DFT results

formula & space group & system & expt. & theory & remark & atomic volume [Å^3/atom] \\
\hline
Co1 Pd1 Zn3 & P4/mmm & - & - & GGA-PBE & - & 13 \\
ordered Sn$_{0.5}$Si$_{1.5}$GeC & P3m1 & - & - & PBEsol+D3 & - & 17 \\
Ba1 P2 Rh2 & I4/mmm & - & - & GGA-PBE & - & 20 \\
Ge1 Pb1 S1 Se1 & Pmm2 & - & - & WC & - & 26 \\
ordered Zr$_{0.5}$Hf$_{0.5}$O$_2$ & P4/mmm & - & - & r²SCAN & - & 11 \\
Al1 C1 Hf1 Nb1 & P$\bar{3}$m1 & - & - & GGA-PBE & - & 16 \\
S2 Se1 Zn3 & P3m1 & - & - & SevenNet-0 (machine-learned potential) & - & 21 \\
In3P2As & Cm & Cm order with 39% unlike pairs & - & PET-OMAD-S (machine-learned potential) & - & 26 \\
ordered Ta$_{0.75}$Nb$_{0.25}$P & Pmm2 & - & - & GGA-PBE & - & 16 \\
Co7 Cu1 & Cmm2 & - & - & EAM (force field) & - & 11 \\
rhombohedral BaTiO$_3$ & - & +2% biaxial strain in the (0001) plane & unstrained BaTiO3 (R3m): volume = 12.84 Å³/atom (diffraction) & MACE-MPA-0 (machine-learned potential) & - & 14 \\
MnFe2Ni3 & P4/mmm & -1% biaxial strain in the (001) plane & - & GGA-PBE & - & 11 \\
Sr3CdMn4O8 & Pmmm & - & - & PBE+U & - & 14 \\
Ag3 In1 O2 & Cmce & - & - & PET-OMat-S (machine-learned potential) & doubtful: it relaxed to a cell whose proportions differ from the given one's by over 8% & 20 \\
Te1 Zn1 & - & - & volume = 28.22 Å³/atom (diffraction) & GGA-PBE & - & 30 \\
In3Ga & Cmmm & at 1 GPa & - & PET-OMat-S (machine-learned potential) & - & 25 \\
O4 Si1 Zn2 & I4/mmm & - & O4 Si1 Zn2 (R-3): volume = 12.46 Å³/atom (diffraction) & DFT-LDA & - & 9 \\
Bi2Sb4Se2Te7 & Cm & - & - & PET-MAD-S 1.6+D3(BJ) (machine-learned potential) & - & 32 \\
S1 Sb2 Se1 Te1 & R3m & -0.75% biaxial strain in the (0001) plane & - & MACE-MPA-0+D3(BJ) (machine-learned potential) & - & 26 \\
Pt4SiGe3 & Pm & +2% biaxial strain in the (100) plane & - & optB88-vdW & - & 17 \\
B27 TiSi & - & +2% uniaxial strain along [001] & - & GGA-PBE & - & 15 \\
F6 Hf1 Zn1 & Fm$\bar{3}$m & -2.4% biaxial strain in the (110) plane & - & GGA-PBE & - & 16 \\
C1 N1 Ti2 & R$\bar{3}$m & -2% biaxial strain in the (0001) plane & - & CHGNet 0.3.0 (machine-learned potential) & - & 10 \\
ordered Mg$_{0.25}$Cd$_{0.25}$Zn$_{0.5}$S & P3m1 & -1.5% biaxial strain in the (0001) plane & - & GGA-PBEsol & - & 21 \\
Ag1 Hf1 & P4/nmm & - & - & r²SCAN & - & 19 \\
tetragonal SiS2 & I-42d & -1.5% uniaxial strain along [100] & unstrained SiS2 (I-42d): volume = 21.34 Å³/atom (diffraction) & r²SCAN & - & 22 \\
In3 N7 Sc4 & R$\bar{3}$m & R-3m order with 29% unlike pairs & - & GGA-PBEsol & - & 12 \\
B1 In3 N4 & P3m1 & - & - & GGA-PBEsol & - & 13 \\
Bi1 Cu1 O1 S1 & P4/nmm & - & - & optB88-vdW & - & 17 \\
Sn2 W1 & P6$_4$22 & - & - & r²SCAN & - & 19 \\
beta-GaSe & P6$_3$/mmc & - & volume = 24.24 Å³/atom (diffraction) & DFT-LDA & - & 24 \\
Ba1 O6 Pb1 Sn2 & Cm & - & - & r²SCAN & - & 14 \\